First-principles data

Crystal & Symmetry & Case & measured & Method & Remark & Result \\
\hline
zinc-blende BeSe & F-43m & neutral Li interstitial, 32-atom cell, Be-rich & - & MACE-MPA-0 (machine-learned potential) & - & defect formation enthalpy ΔHf 0.22 eV \\
ordered In0.5Ga0.5As & P3m1, no. 156 & - & - & GGA-PBE & - & cell length a 4.213 Å; cell length c 6.956 Å \\
MgBe3O4 & Cm, no. 8 & point defect V_Be^{×} (site 3 of 3), supercell of 32 atoms & - & DFT-LDA & - & net magnetic moment of the simulation cell (spin only) 1.999 μ_B; maximum atom-resolved spin moment 0.343 μ_B \\
(11-20)-oriented zinc silicon nitride surface & P3m1, no. 156 & 6.1 Å thick & - & HSE06@PBE & - & calculated VBM–CBM gap 2.75 eV \\
(0001)-oriented Pt2Rh surface & P-3m1, no. 164 & 20.4 Å thick & - & WC & - & density of states within about 0.2 eV of the Fermi energy 1.955 states/eV per atom \\
(10-10)-oriented wurtzite mercury sulfide surface & P6_3mc, no. 186 & 3.6 Å thick & HgS (phase not stated): ionisation energy = 5.9 eV (photoelectric threshold) & WC & - & valence band maximum below the vacuum level 5.27 eV \\
CoAgAl4 & R-3m & - & - & r2SCAN meta-GGA & - & density of states within about 0.2 eV of the Fermi energy 0.490 states/eV per atom \\
HfSnS4 & C2/m & sheet, 1 layer & - & PBE+D3(BJ) & - & energy of cleavage 0.34 J/m^2 \\
In3Al2GaP3As3 & Cm & (010) surface, 6.1 Å film & - & PBE0@PBE & - & valence band maximum below the vacuum level 5.93 eV \\
bcc Fe & Im-3m & (111) surface, 7.4 Å film & Fe (Im-3m): mean surface energy = 1.95 J/m² (in ultra high vacuum or helium) & EAM (force field) & - & specific surface energy 2.00 J/m^2 \\
Ga3Al4P7 & R3m & Sn substituting for P (site 4 of 7), 14.3% Sn & - & r2SCAN meta-GGA & doubtful & net magnetic moment of the simulation cell (spin only) 0.306 μ_B; maximum atom-resolved spin moment 0.066 μ_B \\
Al6P3As2Sb & C2, no. 5 & - & - & GGA-PBEsol & - & cell length a 12.64 Å; b-axis length 5.650 Å; cell length c 7.998 Å \\
t-hafnium oxide & - & - & HfO2 (P21/c): band gap = 5.9 eV & AM05 & - & calculated VBM–CBM gap 4.72 eV \\
Li2Pd4BiAsO8 & P4mm & - & - & GGA-PBE & - & mass per unit volume 6.669 g/cm³; mean nearest-neighbor separation 2.000 Å; cell length a 6.922 Å; cell length c 4.424 Å; mean interatomic distance between bismuth and its 4 nearest neighbouring atoms 2.276 Å; mean interatomic distance between arsenic and its 4 nearest neighbouring atoms 2.000 Å \\
MoAlB MAB phase & - & point defect V_Mo^{×}, supercell of 30 atoms & - & r2SCAN meta-GGA & - & density of states within about 0.4 eV of the Fermi energy 0.273 states/eV per atom \\
WMo2S6 & Cm & sheet, 2 layers & - & PBE+D3(BJ) & - & calculated minimum direct energy gap 1.172 eV \\
WSSe & - & point defect P_Se in a sheet, 1 of 12 replaced & - & GGA-PBEsol & - & cell length a 3.202 Å; vertical height h between the lowest and highest atoms 3.319 Å; average distance from the dopant site to its 3 nearest neighbors 2.443 Å; areal strain based on area per atom -0.361 % \\
GaAlO3 & R32, no. 155 & point defect Pb_Ga, 1 of 8 replaced & - & GGA-PBE & - & cell length a 5.014 Å; cell length c 13.46 Å; average distance from the dopant site to its 6 nearest neighbors 2.288 Å; lattice volume change on a per-atom basis 3.725 % \\
(10-10)-oriented Li2RhPtGa4 surface & R-3m, no. 166 & 6.3 Å thick & - & AM05 & doubtful: it includes the strain energy of another functional's geometry & specific surface energy 1.33 J/m^2 \\
Ta2W3Ge2Si8 & Fmm2, no. 42 & point defect Ga_Ge, x_Ga = 25% & - & r2SCAN meta-GGA & - & density of states within about 0.4 eV of the Fermi energy 0.243 states/eV per atom \\
2H-WS2 & P63/mmc & As substituting for S, under +2.4% of biaxial strain in the (0001) plane, 1 in 16 & WS2 (layered van der Waals crystal, P63/mmc): band gap = 1.4 eV (300 K, ionic liquid-gated ambipolar transistor transfer curves) & rev-vdW-DF2 & - & calculated largest Eg near the Fermi energy 0.380 eV; calculated highest occupied to lowest unoccupied eigenvalue gap 0.000 eV \\
TiNiSi2 & Pmmn & (001) surface, 9.7 Å film & - & GGA-PBEsol & - & vacuum work function 3.64 eV \\
HfTeS2 & P2_1/m, no. 11 & 2D sheet, 2-layer & - & DFT-LDA & - & density of states within about 0.2 eV of the Fermi energy 0.143 states/eV per atom \\
Sn6Ge3Si5 & P1, no. 1 & point defect Mg_Sn (site 5 of 6), 1 of 12 replaced & - & r2SCAN meta-GGA & - & cell length a 4.053 Å; b-axis length 9.663 Å; cell length c 10.33 Å; average distance from the dopant site to its 4 nearest neighbors 2.738 Å; lattice volume change on a per-atom basis -1.028 % \\